Compound; Symmetry; Case; experiment; Method; Remark; V/N [Å3/atom]
Cs2KMoBr6; Fm-3m; -; -; r2SCAN+rVV10; -; 36
PbCd₃S₄; Pm, #6; +1.5% biaxial strain in the (001) plane; -; r²SCAN; -; 27
Al2NP; R3m; at 8 GPa; -; r²SCAN; -; 14
Sc₂S₂Te; Immm, #71; +3% biaxial strain in the (001) plane; -; AM05; -; 25
MgAg₂SiS₂TeSe; Cc, #9; -; -; PET-OMat-S (machine-learned potential); -; 27
MgTaCo₄Ga₂; P4/mmm, #123; +0.75% uniaxial strain along [110]; -; GGA-PBEsol; -; 12
MoCoNi₂Si₅; Imm2, #44; -2% biaxial strain in the (100) plane; -; GGA-PBEsol; -; 13
W₂Ru₅Co; Amm2, #38; -; -; GGA-PBEsol; -; 13
K₂CoTe₂; Ibam, #72; spins alternating (010) planes; -; GGA-PBEsol; -; 33
NbW₂AgAl₅; C2, #5; +1% biaxial strain in the (100) plane; -; r²SCAN; -; 16
CoMoAs₂; P6₃/mmc, #194; -; -; LDA; -; 14
La₂AgPb; Fm3̄m, #225; -; -; GGA-PBEsol; -; 29
Ru₃Al₂Si; Cmmm, #65; +3% biaxial strain in the (100) plane; -; SCAN+rVV10; -; 13
Sc₃AlN₄; P2/m, #10; +1.5% biaxial strain in the (100) plane; -; GGA-PBEsol; -; 11
lanthanum gallate; Imma, #74; -; LaGaO3 (Pnma): volume = 11.78 Å³/atom (diffraction); PET-OMat-S (machine-learned potential); -; 12
Ba2SnTe3; P-3m1; -; -; mBEEF; -; 41
hexagonal close-packed aluminum; -; -; Al (Fm-3m): volume = 16.60 Å³/atom (diffraction); r2SCAN+D3(BJ); doubtful: the k-mesh, or the interpolation on it, may be too coarse; 16
Pb₃Nb₂ZrO₉; P3̄m1, #164; -; -; r2SCAN+rVV10; -; 14
CoPtAl₂; P2₁, #4; +1.5% uniaxial strain along [100]; -; HSE; doubtful; 14
Ga₃N₂P; R32, #155; -; -; r2SCAN+rVV10; -; 19
In₃Ga₃P₂As₄; P3m1, #156; +1.6% biaxial strain in the (11-20) plane; -; GGA-PBEsol; -; 25
SrMg2Au2Al2; R-3m; -; -; r²SCAN; -; 22
V6MnCo; Pm-3; -; -; BEEF-vdW; -; 13
PbSO3; P21/m; -; volume = 14.77 Å³/atom (diffraction); TPSS; -; 15
HfZrPt12In2; I4/mmm; +4.5% biaxial strain in the (110) plane; -; r2SCAN+D3(BJ)-ATM; -; 17
WCrPt₆; Pmm2, #25; -; -; r²SCAN; -; 15
beta-tin(II) sulfide; -; +1% biaxial strain in the (010) plane; unstrained SnS (Pnma): volume = 24.54 Å³/atom (diffraction); optB88-vdW; -; 26
Y2Zn17; R-3m; -; volume = 16.07 Å³/atom (diffraction); optB86b-vdW; -; 16
FeCuBi₂O₆; R3, #146; -; -; GGA-PBEsol; not the ground state; 12
Rb2LiAuH6; I4/mmm; -; -; r²SCAN; -; 16
MoPt2-type VNi₂; -; +3.6% biaxial strain in the (001) plane; unstrained VNi2 (Immm): volume = 11.57 Å³/atom (diffraction); GGA-PBEsol; -; 12
TaMo₁₅; Pm3̄m, #221; +1% biaxial strain in the (001) plane; -; r²SCAN; -; 16